Formula  Symmetry  System  measured  Functional  Remark  V/N [A^3/atom]
trigonal MoZrN2  P-3m1  -  -  rev-vdW-DF2  -  11
MoAs  P63/mmc  -  -  DFT-r2SCAN  -  16
trigonal AlGa2N3  P3m1  -1.5% biaxial strain in the (0001) plane  -  MACE-MPA-0 (machine-learned potential)  -  11
hexagonal Rh6MoNb  P-6m2  -  -  SevenNet-0 (machine-learned potential)  -  15
B2 AuCd  -  -  volume 18.30 Å³/atom (diffraction)  MACE-MPA-0 (machine-learned potential)  -  19
trigonal S (elemental sulfur)  P3_121  -  S (Fddd): volume 25.32 Å³/atom (diffraction)  SevenNet-0 (machine-learned potential)  doubtful: it relaxed to a cell whose proportions differ from the given one's by over 8%  31
Mg2VO4  Fd-3m  spins alternating (001) planes  -  DFT-PBEsol  -  10
orthorhombic Sn2CSi5  Cmm2  -  -  DFT-PBEsol  -  20